Simulation summary

At the r2SCAN+rVV10 level, trechmannite (AgAsS2) shows a volume of 21.2 Å³ per atom. Experiment gives it a volume of 21.44 Å³/atom (diffraction). At the the study of adsorption in HSE06+D4 (starting from r2SCAN's structures) level, a (0 0 1) slab of ZnIr2W (P4/mmm) (slab: large) (remark: on one of two sides that nearly tie) shows an adsorption energy of H2O by HSE06+D4 of -0.55 eV and an adsorption energy of H2O less that of NH3 by HSE06+D4 of 0.594 eV. At the r2SCAN+rVV10 level, a (0 0 1) slab of SiAsS (P-1) shows an ionization potential of 5.51 eV. At the r2SCAN level, the (201) surface of Sc4PSe3 (Cmmm) shows a surface energy of 0.62 J/m². At the r2SCAN level, a (3 3 1) slab of PtIr7 (Fm-3m) shows a surface energy of 2.73 J/m². At the r2SCAN level, Mn10Ge3Si3 (Amm2) shows a volume of 13.3 Å³ per atom. According to r2SCAN, Y3GeN2 (C2/m) has a calculated band gap of 0.00 eV. At the HSE06 level, Al2Au2TeSe3 (C2) shows a calculated least direct gap of 1.92 eV and a calculated band gap with spin-orbit coupling of 1.84 eV. According to RPBE, the (210) surface of NbPtGe (Pnma) has an adsorption energy of C by RPBE of 2.41 eV. At the NEVPT2 level, half-Heusler MgLiP shows an energy of Co²⁺'s ⁴T1(F) band of 0.696 eV and an energy of Co²⁺'s ⁴T1(P) band of 2.24 eV. According to r2SCAN, the (201) surface of Y2CdGe2 (P4/mbm) has a work function of 3.77 eV. According to r2SCAN, Re as a dilute alloying solute in Hf5N2 (C2/c) has a heat of solution of Re of 1.15 eV, a heat of solution of Re at saturation of 1.91 eV and a change of volume by one atom of Re of -8.1 Å³. According to r2SCAN+rVV10, IrCd8Hg7Se8S8 (P1) has a bulk modulus of 59 GPa. At the HSE06 level, YNbO8Te2 (Cmce) shows a calculated least direct gap of 4.09 eV and a calculated band gap with spin-orbit coupling of 3.99 eV. According to r2SCAN+rVV10, the (10-1) surface of TlSeS2 (P1) has a surface energy of 0.23 J/m². According to r2SCAN+rVV10, AlMg8 (C2/m) has a density of 1.89 g/cm³, an energy above competing phases of 19 meV/atom, a cohesive energy of 2.02 eV/atom and a states at Fermi level of 0.39 per eV per atom.